{"formula": "Nb2Ta2TiN5", "sg": "C2/m", "case": "+1% biaxial strain in the (001) plane", "xc": "DFT (PBE)", "lattice parameter a [Å]": 9.972, "length of lattice vector b [Å]": 4.396, "c [Å]": 6.965, "crystal density [g cm⁻³]": 10.28, "mean nearest-neighbour distance [Å]": 2.158, "minimum first-shell coordination distance d_min of N [Å]": 2.107}
{"formula": "Al3Ni2", "sg": "P-3m1", "case": "on the lattice of Pt2Al3", "xc": "DFT (PBE)", "mean nearest-neighbour distance [Å]": 2.567, "avg. NN distance at the Ni site (11 neighbors) [Å]": 2.687}
{"formula": "ZnMgGe2O6", "sg": "R3", "case": "+4.5% biaxial strain in the (0001) plane, other dimensions held", "xc": "DFT (PBEsol)", "ΔE vs. the undeformed cell [meV per atom]": 54.34, "average in-plane normal stress (+ tensile, − compressive) [GPa]": 18.31}
{"formula": "GaBa6N5", "sg": "P63/mcm", "xc": "MACE-MPA-0 (machine-learned potential)", "c44 [GPa]": 10.09, "Poisson's ratio νH in the Hill approximation": 0.343}
{"formula": "GeBi2Sb2Se7", "sg": "P-3m1", "xc": "r2SCAN+rVV10", "remark": "doubtful: the gap is so narrow that the bands may be inverted", "conduction-band effective mass [m₀]": 0.14}
{"formula": "SnBi2Se4", "case": "sheet", "xc": "LDA (VWN)", "theoretical energy gap [eV]": 0.00}
{"formula": "cotunnite-type lead fluoride", "case": "+1.2% biaxial strain in the (001) plane", "xc": "DFT (PBEsol)", "orientationally averaged effective hole mass (harmonic average) [m₀]": 1.720, "ΔE vs. the undeformed cell [meV per atom]": 0.713, "average in-plane normal stress (+ tensile, − compressive) [GPa]": 1.005}
{"formula": "Ga3AlN4", "sg": "P3m1", "case": "+1.2% shear strain between [0001] and [1-100]", "xc": "PBE0@PBE", "theoretical energy gap [eV]": 4.14, "experiment": "Al0.25Ga0.75N (alloy): optical gap 4.2 eV (film, nanostructure, 10 K, approximate absorption edge, waveguide layer in GaN quantum dot heterostructure, photoluminescence excitation)"}
{"formula": "PdFe6Mn", "sg": "P4/mmm", "xc": "DFT (PBE)", "near-Fermi-level density of states (DOS, window half-width ≈ 0.2 eV) [states/eV per atom]": 0.971, "spin polarization near the Fermi level [%]": 1.26, "highest spin magnetic moment among all atomic sites [Bohr magnetons]": 2.594}
{"formula": "FeAl3La4O12", "sg": "Im-3m", "case": "+2.4% biaxial strain in the (001) plane, other dimensions held", "xc": "DFT (r2SCAN)", "magnetization M [μ_B/atom]": 0.25}
{"formula": "SnGeSiSe6", "sg": "P2", "xc": "DFT (PBEsol)", "conduction-band effective mass [m₀]": 0.08}
{"formula": "W2NbCN2", "sg": "P-6m2", "case": "-1.6% biaxial strain in the (0001) plane", "xc": "PET-OMAD-S (machine-learned potential)", "ΔE vs. the undeformed cell [meV per atom]": 11.23, "average in-plane normal stress (+ tensile, − compressive) [GPa]": -11.12}
{"formula": "InPd2Sb", "sg": "P4/mmm", "xc": "DFT (PBEsol)", "avg. Fermi velocity vF [10⁵ m/s]": 6.791}
{"formula": "VAlCr2Se6", "sg": "R3", "xc": "rSCAN", "magnetization M [μ_B/atom]": 0.80}
{"formula": "ordered Ga0.5Al0.5N", "sg": "Cm", "case": "-0.5% uniaxial strain along [010]", "xc": "DFT (PBEsol)", "mean atomic volume [Å3/atom]": 10.9}
{"formula": "MgCd2Te3", "sg": "P3m1", "case": "-1.2% uniaxial strain along [11-20]", "xc": "MACE-MPA-0 (machine-learned potential)", "ΔE vs. the undeformed cell [meV per atom]": 0.553, "stress along the uniaxial loading direction (positive for tension) [GPa]": -0.413}
{"formula": "InGaAl2O6", "sg": "Cm", "xc": "SevenNet-0+D3(BJ) (machine-learned potential)", "mean atomic volume [Å3/atom]": 10.9}
{"formula": "ordered MnSe0.25Te0.75", "sg": "P4mm", "case": "-1% biaxial strain in the (001) plane", "xc": "DFT (PBE)", "highest spin magnetic moment among all atomic sites [Bohr magnetons]": 3.551}
{"formula": "GaAl2N3", "sg": "P3m1", "case": "P3m1 order with 33% unlike pairs", "xc": "PBE+D3(BJ)", "remark": "doubtful: it includes the strain energy of another functional's geometry", "E_form [eV atom⁻¹]": -1.30}
{"formula": "Pb2HfTiO6", "sg": "Amm2", "xc": "DFT (PBE)", "E_form [eV atom⁻¹]": -2.45}
{"formula": "AgCuS", "sg": "Cmcm", "case": "-2.4% uniaxial strain along [100]", "xc": "PET-OMAD-S (machine-learned potential)", "mean atomic volume [Å3/atom]": 17.6, "experiment": "unstrained AgCuS (Cmcm): volume 18.00 Å³/atom (diffraction)"}
{"formula": "VLuCaO4", "sg": "Aem2", "xc": "DFT (r2SCAN)", "magnetization M [μ_B/atom]": 0.29}
{"formula": "BaSr2MgGe2O8", "sg": "P-3m1", "case": "-3% biaxial strain in the (0001) plane", "xc": "DFT (PBE)", "lattice parameter a [Å]": 5.513, "c [Å]": 7.271, "crystal density [g cm⁻³]": 5.293, "mean nearest-neighbour distance [Å]": 1.945, "minimum first-shell coordination distance d_min of Ba [Å]": 2.837, "maximum first-shell Ba–neighbour separation r_max [Å]": 2.837}
{"formula": "2H-Si0.5Ge0.5", "case": "-1.2% uniaxial strain along [11-20]", "xc": "PBE0", "theoretical Eg (direct) [eV]": 1.817}